DFT results

We ran PET-OMat-S (machine-learned potential) on intermetallic ZrTaCu2 in P4mm, no. 99 and found that its volume per atom is 16 Å^3/atom.
When alpha-GeTe (biaxially strained by -0.75% in the (0001) plane) is calculated with PET-OMat-S (machine-learned potential), the volume per atom is 28 Å^3/atom. As measured, unstrained GeTe (Fm-3m) has a volume of 26.81 Å³/atom (diffraction).
We ran PBE+D3(BJ) on alpha-quartz SiO2 (biaxially strained by -1% in the (0001) plane) and found that its volume per atom is 12 Å^3/atom. Experiment gives unstrained SiO2 (P3221) a volume of 12.58 Å³/atom (298 K, diffraction).
When C11b TaNi2 (P = 9 GPa) is calculated with GGA-PBE, the volume per atom is 13 Å^3/atom. When TaNi2 (I4/mmm) at ambient pressure is measured, the volume is 13.11 Å³/atom (diffraction).